DFT results

zirconium nitride (ZrN) (#194); PBEsol; compression modulus 267 GPa [measured: ZrN (Fm-3m): bulk modulus = 216 GPa (single crystal, from measured single-crystal elastic constants)]
Cu2MgO4Zr (#10); a fit to the RPA's screening (on r2SCAN's bands); screening parameter μ 1.35 Å⁻¹
Rb3P6N11 (P4bm); PBEsol; mass per unit volume 4.08 g/cm3; formation energy with respect to competing phases 304 meV atom⁻¹
Mg2Mo5N10RuZn2 (#194); r2SCAN; mass per unit volume 7.66 g/cm3; formation energy with respect to competing phases 112 meV atom⁻¹; cohesive energy per atom 5.00 eV per atom; density of states at the Fermi level 0.09 per eV per atom
ordered Ga0.5Al0.5Ge0.5Si0.5As (#156), temperature: 300; Boltzmann equation in PET-MAD, on a structure that the potential relaxed and DFT didn't; relative weight of the Wigner coherence term in κ_lat at 300 K (BTE with an ML interatomic potential) 0.36 %; τ_4ph⁻¹/τ_tot⁻¹ for heat-carrying phonons at T = 300 K (machine-learned potential, Boltzmann equation) 10.2 %; cutoff MFP giving half of the total lattice thermal conductivity at 300 K by the BTE with a machine-learned force field 214.0 nm; κL along a at 300 K (MLIP, BTE) 47.45 W/(m K); b-axis lattice thermal conductivity at 300 K (machine-learned interatomic potential, phonon BTE) 47.45 W/(m K); κL along c at 300 K (MLIP-BTE) 39.39 W/(m K)
AuBa (#63); r2SCAN; atomic volume 33.7 A^3/atom [measured: AuBa (Pnma): volume = 32.83 Å³/atom (diffraction)]
CuO3Ta (#167), temperature: 300; Boltzmann equation in the hybrid HSE06; orientation-averaged phonon thermal conductivity at 300 K calculated with the HSE06 hybrid functional 5.46 W/(m K); min. principal κL (300 K, BTE, HSE06) 5.10 W/(m K); κL anisotropy (max/min) at 300 K from the HSE06 phonon BTE 1.21; mean relative phonon linewidth at 300 K (HSE06) 4.3 %; coherence (tunnelling) conductivity normalised to total κL at 300 K (HSE06 + BTE) 11.11 %
CNOs2Tc4 (#187); r2SCAN; atomic volume 11.9 A^3/atom
Al3Pd4Zn (#139); r2SCAN; principal plasma energy ratio ħω_p,mid/ħω_p,max 1; solar absorptivity of a planar surface 23 %; visible light transmittance of a film 10 nm thick 68 %; localised surface plasmon Q factor (−ε1/ε2) for 800 nm light 8.39; 800 nm reflectivity 95 %; reflectivity difference ΔR between polarisations at λ = 800 nm 0 points
calcium peroxide (CaO2) (#139), gap: own, wavelength: 589, thickness: 500; r2SCAN with independent particles and r2SCANh's gap, where absorption reaches 1 per μm; optical absorption edge taken at α = 1 μm⁻¹ 4.90 eV
B12CrRu5 (#187); r2SCAN; compression modulus 307 GPa
LaNbO16Sn3W3 (#1); r2SCAN; calculated Kane parameter Ep for the transition across the lowest direct bandgap 1.00 eV